Simulation summary

## arsenic pentoxide (As$_2$O$_5$) in Fdd2, lattice fixed to that of P$_2$O$_5$
HSE06@PBE results
calculated VBM–CBM gap: 3.88 eV

## Cd2GeSiO6 in R3
HSE06@PBE results
calculated VBM–CBM gap: 3.36 eV

## ordered CuAl$_{0.5}$Ga$_{0.5}$O$_2$ in P$\bar{3}$m1
DFT (LDA) results
calculated VBM–CBM gap: 1.46 eV
experiment: CuAl0.5Ga0.5O2 (alloy, R-3m): band gap = 2.84 eV (optical absorption)

## Zr$_2$LaNaO$_6$ in Imm2, biaxially strained by +3.6% in the (001) plane, cell otherwise fixed
HSE06@PBE results
calculated VBM–CBM gap: 5.46 eV